1. gamma-TiAl, (001)-plane biaxial strain: -1.5%: optB88-vdW DOS near E_F (about ±0.2 eV) 0.918 states/eV per atom, average Fermi velocity 3.657 10⁵ m/s, unscreened plasma energy averaged over polarisation directions 4.941 eV, unscreened plasma energy in the basal plane 5.141 eV, unscreened plasma frequency along c 4.513 eV, (ρλ)_avg over directions 8.592 10⁻¹⁶ Ω m²
2. Nb3Al5 (space group P4/mmm): DFT (PBEsol) C33 198.6 GPa, C44 100.6 GPa, Poisson's ratio from the Hill-averaged bulk and shear moduli 0.310
3. BeTe (space group F-43m), at 2 GPa: DFT (PBEsol) average volume per atom 21.4 Å³/atom
4. wurtzite AlN, (0001)-plane biaxial strain: +2.4%: DFT (PBEsol) (0001) out-of-plane strain -1.605 %
5. tetragonal In₂BP₂As (space group I4̄m2): DFT-LDA B_0 86 GPa
6. beta-MoB (space group Cmcm): PW91 DOS near E_F (about ±0.2 eV) 0.445 states/eV per atom, average Fermi velocity 5.842 10⁵ m/s
7. AlCu (space group P4/mmm): DFT-LDA DOS near E_F (about ±0.4 eV) 0.289 states/eV per atom
8. fcc Au: DFT (PBE) DOS near E_F (about ±0.2 eV) 0.292 states/eV per atom, average Fermi velocity 13.27 10⁵ m/s, polycrystalline shear modulus in the Voigt-Reuss-Hill approximation 18.49 GPa, Young's modulus E in the Hill approximation 53.13 GPa, C11 154.8 GPa, C12 133.1 GPa [experiment: shear modulus 27.6 GPa, Young's modulus 74.5 GPa (electrodeposit), C11 190 GPa (fcc, 298 K), C12 169.7 GPa (single crystal, 0 K)]
9. cubic YPdBi (space group F4̄3m), cell parameters taken from YNiBi: DFT (PBEsol) avg. NN distance r_NN 2.767 Å, average Pd-site bond length (8 nearest neighbors) 2.767 Å
10. rhombohedral AlBN₂ (space group R3m), (0001)-plane biaxial strain: -1.6%: optB88-vdW computed minimum direct energy gap 4.180 eV
11. cubic Mo (space group Im3̄m): PET-OMAD-S (machine-learned potential) polycrystalline shear modulus in the Voigt-Reuss-Hill approximation 92.32 GPa, Young's modulus E in the Hill approximation 247.5 GPa, C11 425.0 GPa, C12 175.3 GPa, C44 75.31 GPa, Poisson's ratio from the Hill-averaged bulk and shear moduli 0.341 [experiment: shear modulus 125.6 GPa, Young's modulus 320 GPa (bcc), C11 450 GPa (bcc), C12 176 GPa (single crystal, 293 K, ultrasonic), C44 109.2 GPa (single crystal, 273 K), Poisson's ratio 0.321 (bcc, 293 K)]
12. antifluorite Rb₂S (space group Fm3̄m), under 8 GPa: DFT-LDA lowest zone-center optical phonon frequency (negative if imaginary) 118.4 cm-1, average electronic part of the relative permittivity 3.717, n_∞ (orientational average) 1.928, linear birefringence (e-ray index minus o-ray index) 0.000
13. 3R-CuAlO₂: DFT (PBEsol) calculated density 5.124 g/cm^3, avg. NN distance r_NN 1.869 Å, Al–neighbour distance averaged over the 6 closest atoms 1.908 Å [experiment: density 5.104 g/cm³ (rhombohedral, X-ray)]
14. antifluorite Li2Te (space group Fm-3m), -1.2% uniaxial strain along [111]: vdW-DF hole effective mass (harmonic mean over directions) 0.531 m_0, ΔE vs. the undeformed cell 0.452 meV/atom, uniaxial stress σ (positive in tension) -0.530 GPa
15. Li (space group Fm-3m), +2.4% biaxial strain in the (110) plane: DFT (PBEsol) electron-phonon coupling constant λ 0.347, conduction-electron mean free path at 300 K 11.33 nm [experiment: unstrained Li (phase not stated): electron–phonon coupling constant 0.25 (point-contact (transport-like) lambda, free-electron model, point-contact spectroscopy)]
16. trigonal WGeC₂ (space group P3m1): DFT (PBEsol) lowest zone-center optical phonon frequency (negative if imaginary) 102.0 cm-1
17. AlBNAs (space group R3m), -2% biaxial strain in the (0001) plane: PBEsol on HSE06 bands with spin–orbit coupling (remark: doubtful) hole mobility μ_h at 300 K (averaged over directions) 292.8 cm²/(V s), ⟨μ_h⟩ in the strained plane (300 K) 425.5 cm²/(V s), hole mobility μ_h normal to the plane of strain at 300 K 27.45 cm²/(V s)
18. TiAl2 (space group Cmcm): DFT (PBEsol) DOS near E_F (about ±0.2 eV) 0.722 states/eV per atom, polycrystalline shear modulus in the Voigt-Reuss-Hill approximation 65.37 GPa, Young's modulus E in the Hill approximation 163.6 GPa, Poisson's ratio from the Hill-averaged bulk and shear moduli 0.251, longitudinal wave speed c_L in a polycrystal 7.433 km/s, S-wave velocity of the polycrystalline material 4.284 km/s
19. tetragonal Ba₂CaN₂ (space group I4/mmm): TPSS formation enthalpy -0.33 eV atom⁻¹
20. wurtzite InP (space group P6₃mc): DFT (PBE) hole effective mass (harmonic mean over directions) 0.162 m_0 [experiment: InP (P63mc): hole mass 0.81 m_e (nanostructure, along c, magneto-photoluminescence up to 29 T)]
21. NaCl-type LuS, biaxially strained by +1.5% in the (001) plane, cell otherwise fixed: DFT (PBEsol) phonon-limited basal-plane resistivity at 300 K 26.27 μΩ cm, phonon-limited resistivity along the c axis at 300 K 22.10 μΩ cm, electron-phonon coupling constant λ 0.812, conduction-electron mean free path at 300 K 3.886 nm
22. tetragonal ordered Cd₀.₅Zn₀.₅Se (space group P4̄m2): DFT-LDA hole effective mass (harmonic mean over directions) 0.177 m_0
23. AlB2-type TaB2 (space group P6/mmm): DFT (PBEsol) elastic-constant Debye temperature T_D 659.8 K [experiment: Debye temperature 545 K]
24. delta-HfN, under 4.5 GPa: SevenNet-0 (machine-learned potential) average volume per atom 11.5 Å³/atom [experiment: HfN (Fm-3m) at ambient pressure: volume 11.53 Å³/atom (diffraction)]